DFT results

compound & symmetry & system & method & remark & result & measured \\
\hline
SmNi2P2 & Fmmm & +1% biaxial strain in the (001) plane & MS0 & doubtful: the run may have ended in a false, metastable or unconverged electronic or spin state & magnetic moment per atom 0.2 μB/atom & - \\
Pb3HgTe4 & C2/m & - & HSE & - & calculated band gap 0.3 eV & - \\
PbSe2 & I4/mcm & at 0.5 GPa & GFN1-xTB (tight binding) & without LO-TO splitting & highest Γ-point phonon frequency 303 cm⁻¹ & - \\
D019 Sc3In & - & - & HSE12s & - & electronic DOS in a window of about ±0.2 eV centered on the Fermi energy 1.313 states/eV per atom & - \\
Hf2 N2 Se1 & #71 & - & TASK & - & calculated band gap 2.8 eV & - \\
MnSe (manganese selenide) & #36 & - & PET-OMat-S (machine-learned potential) & doubtful & volume 26 A^3/atom & MnSe (P63mc): volume = 24.70 Å³/atom (diffraction) \\
Nb2W3C2N3 & P3m1 & - & SOGGA11 & - & volume 11 A^3/atom & - \\
Ag1 Al1 Ge1 S3 Se1 & #1 & - & r²SCAN+D3(BJ) & - & mean electronic dielectric constant ε∞ 5.947; isotropically averaged refractive index n(λ → ∞) 2.439 & - \\
BaSi2 (barium disilicide) & #212 & +2.4% biaxial strain in the (001) plane & SOGGA & - & E_strain 7.903 meV/atom; average in-plane normal stress (+ tensile, − compressive) 2.187 GPa & - \\
Al1 Cu1 Mo1 & #129 & - & GGA-PBEsol & - & compression modulus 170 GPa & - \\
Ti3MoWAl & I4/mmm & - & GGA-PBEsol & - & frequency of the lowest Γ-point optical mode (negative values denote imaginary frequencies) 96.65 cm⁻¹ & - \\
RuO2 (ruthenium dioxide) & #136 & +2% biaxial strain in the (110) plane & HSE & - & electronic DOS in a window of about ±0.2 eV centered on the Fermi energy 0.193 states/eV per atom & - \\